Lu3Al5O12 (space group Ia-3d) by r2SCAN → elastic shear modulus 116 GPa, Young's modulus E 291 GPa [experiment: shear modulus = 115 GPa (single crystal, from single-crystal elastic constants), Young's modulus = 287 GPa (single crystal, from single-crystal elastic constants)]
BaTaO3 (space group Pm-3m) by r2SCAN → elastic shear modulus 101 GPa, Young's modulus E 258 GPa
Na₂ZnSnO₄ (space group No. 82) by r2SCAN+rVV10 → elastic shear modulus 15 GPa, Young's modulus E 40 GPa
AgHg₂AlTe₄ (space group No. 82) by r2SCAN → elastic shear modulus 15 GPa, Young's modulus E 41 GPa